PBEsol gives bcc Ag (under an applied pressure of 2 GPa) a volume of 16.5 A^3/atom. As measured, Ag (Fm-3m) at ambient pressure has a volume of 17.06 Å³/atom (diffraction). PBEsol gives V2Ta3Nb2C7 (R3m) (+1.6% uniaxial strain along [0001]) a volume of 10.5 A^3/atom. HSE06 predicts that Cs<sub>2</sub>HAuCl<sub>6</sub> (I4/mmm) has a volume of 30.5 A^3/atom. r2SCAN predicts that CrSn (P213) (remark: not the ground state; doubtful) has a volume of 19.6 A^3/atom. r2SCAN predicts that LiPd<sub>2</sub>Sb (Fm-3m) (lattice fixed to that of YPd<sub>2</sub>Sb) has a D(E) averaged from about 0.2 eV below to about 0.2 eV above E<sub>F</sub> of 0.478 states/eV per atom and a mean Fermi velocity ⟨v<sub>F</sub>⟩ of 6.927 10⁵ m/s. PBEsol gives Mn<sub>5</sub>Si<sub>2</sub>Al (I4/mmm) a lattice parameter a of 4.002 angstrom, a c-axis length of 11.04 angstrom, a density of 6.718 g cm⁻³ and an average nearest-neighbor distance of 2.403 angstrom. PET-MAD-S 1.6 (machine-learned potential) gives Cd3BeSSe3 (P3m1) a frequency of the lowest Γ-point optical mode (negative values denote imaginary frequencies) of 26.81 cm-1. HSE06 gives PdSiSe<sub>3</sub> (C2/m) (uniaxial [100] strain of +1%) a calculated minimum direct band gap of 2.120 eV. HSE06 gives Sc<sub>2</sub>LiGa<sub>2</sub> (P4/mbm) a D(E) averaged from about 0.2 eV below to about 0.2 eV above E<sub>F</sub> of 0.564 states/eV per atom. PBEsol gives Sc<sub>2</sub>Ni<sub>9</sub>Ga (P4/mmm) (+2.4% (001) biaxial strain) (remark: doubtful: the run may have ended in a false, metastable or unconverged electronic or spin state) a total magnetic moment per atom of 0.00 μB per atom. LDA gives CsGaSe2 (C2/c) (remark: doubtful: it includes the strain energy of another functional's geometry) a ΔE<sub>f</sub> of -0.96 eV atom⁻¹. PBEsol gives In2AlPAs2 (P3m1) (at 1.5 GPa) a volume of 24.9 A^3/atom. SevenNet-0 (machine-learned potential) gives VNi7Ge2 (I4/mmm) (at 2 GPa) a volume of 12.6 A^3/atom. r2SCAN gives Y<sub>2</sub>MnNi<sub>4</sub>Sb<sub>3</sub> (P-4m2) a D(E) averaged from about 0.2 eV below to about 0.2 eV above E<sub>F</sub> of 0.522 states/eV per atom, a spin polarization near the Fermi level of 6.63 % and a largest local spin magnetic moment μ<sub>spin</sub> of 3.920 μB. HSE06 gives Ca<sub>2</sub>LaNaSe<sub>4</sub> (Cmmm) (lattice fixed to that of Ca<sub>2</sub>LaAgSe<sub>4</sub>) a calculated bandgap of 2.75 eV. PBEsol gives MgMn<sub>2</sub>PbO<sub>6</sub> (R3) a calculated bandgap of 0.00 eV. HSE06 predicts that Sr2HfPtO6 (C2/m) (at 5 GPa) has a calculated bandgap of 3.61 eV. HSE06 gives Sr<sub>2</sub>CuGaO<sub>3</sub>S (P4/nmm) (+1.8% shear, axes [001] and [110]) a CBM effective mass of 0.30 m_e. rMGGAC predicts that 4H-SiC has a calculated minimum direct band gap of 4.053 eV. In experiments on SiC (cubic, F-43m), the smallest direct gap is 6.0 eV (300 K). PBEsol predicts that MgSc<sub>2</sub>CSn (P4/mmm) has a D(E) averaged from about 0.2 eV below to about 0.2 eV above E<sub>F</sub> of 0.150 states/eV per atom, a Voigt–Reuss–Hill shear modulus of 82.06 GPa, a Young's modulus E in the Hill approximation of 192.6 GPa, a C11 of 226.3 GPa, a C12 of 36.04 GPa and a C13 of 44.21 GPa. SevenNet-0 (machine-learned potential) predicts that Ti<sub>4</sub>NbCo<sub>5</sub> (P4/mmm) (-2.4% (100) biaxial strain) has a volume of 13.4 A^3/atom. TASK predicts that TiNi<sub>2</sub>Si<sub>6</sub> (P-3m1) (-3% biaxial (0001) strain at constant perpendicular cell length) has a D(E) averaged from about 0.2 eV below to about 0.2 eV above E<sub>F</sub> of 0.285 states/eV per atom. AM05 gives Ba<sub>4</sub>MgZn<sub>3</sub>Ge<sub>4</sub> (Imm2) a D(E) averaged from about 0.4 eV below to about 0.4 eV above E<sub>F</sub> of 0.330 states/eV per atom. r2SCAN-L predicts that Ga<sub>3</sub>Al<sub>3</sub>N<sub>5</sub>P (Pmm2) has a reflectivity at 589 nm of 19.08 %, a refractive index n (λ = 589 nm) of 2.548, an extinction coefficient at 589 nm of 0.082, a refractive index n (λ = 193 nm) of 2.546 and an extinction coefficient at 193 nm of 1.917.